First-principles data

Compound, Space group, Case, Method, Result, experimental value
CuInSTe, Cc, -, HSE03, calculated lowest direct band-gap energy E_dir 0.948 eV; directionally averaged hole effective mass (harmonic mean) 0.311 m₀, -
NaAcPb2S4, I4/mmm, -, r2SCAN+SOC, calculated lowest direct band-gap energy E_dir 0.493 eV, -
Re2SSe2Te, P-1, "two-dimensional structure, 1L", HISS, calculated lowest direct band-gap energy E_dir 2.163 eV; directionally averaged hole effective mass (harmonic mean) 0.740 m₀, -
Ca2V2O7, C2/m, -, HSE06 hybrid DFT, calculated lowest direct band-gap energy E_dir 5.062 eV, "Ca2V2O7 (P-1): band gap 2.67 eV (powder, UV-visible absorption edge)"
YBiO3, R-3, "(0001) surface, 4.9 Å film", DFT (PBEsol), calculated lowest direct band-gap energy E_dir 1.431 eV, "YBiO3 (defective fluorite-type cubic, Fm-3m): smallest direct gap 3.6 eV (film, spectroscopic ellipsometry and optical transmission)"
ordered CdSe0.5Te0.5, Pmc21, -, HSE06 hybrid DFT, calculated lowest direct band-gap energy E_dir 1.392 eV, -
(110) KLiMgO2 surface, C2/m, 9.5-Å-thick slab, r2SCAN+D4, calculated lowest direct band-gap energy E_dir 2.448 eV, -
Ca2SCl2, R-3m, "two-dimensional structure, 1L", DFT-LDA, calculated lowest direct band-gap energy E_dir 4.114 eV, -
Na2PtI6, R-3, "two-dimensional structure, number of layers: 2", rev-vdW-DF2, calculated lowest direct band-gap energy E_dir 1.316 eV, -
WSSe, Pm, "sheet, 4 layers", HSE06+D3(BJ), calculated lowest direct band-gap energy E_dir 1.930 eV; directionally averaged hole effective mass (harmonic mean) 0.758 m₀, "WSSe (alloy, P63/mmc): optical gap 1.77 eV (1 layer, micro-photoluminescence peak)"
(11-20) MgBe2P2 surface, P-3m1, 5.4-Å-thick slab, HSEsol, calculated lowest direct band-gap energy E_dir 1.562 eV, -
Rb2BaSn2Se4, C2/m, "(100) surface, 8.1 Å film", HSE12, calculated lowest direct band-gap energy E_dir 2.374 eV, -